First-principles data

| formula | space group | system | functional | remark | mean atomic volume [Å³/atom] | observed |
|---|---|---|---|---|---|---|
| Ca4Au4AsP3 | Imm2, #44 | - | r2SCAN | - | 21.2 | - |
| PtPdTe3S | Cm | - | SCAN+rVV10 | - | 22.0 | - |
| 4H-zinc sulphide | - | - | AM05 | - | 19.4 | volume 19.81 Å³/atom (4-layer polytype, diffraction) |
| AlGa3O4 | P1, #1 | - | PBEsol | - | 15.2 | - |
| Sr2TiNbO6 | I4/m, #87 | +3% uniaxial strain along [110] | MACE-MPA-0 (machine-learned potential) | - | 13.1 | - |
| Ba5SrO2Se4 | C2/m, #12 | - | SevenNet-l3i5 (machine-learned potential) | - | 31.9 | - |
| LuSbI6 | C2 | - | optB88-vdW | - | 42.9 | - |
| SrFeIrSe6 | P312, #149 | - | r2SCAN | doubtful | 23.9 | - |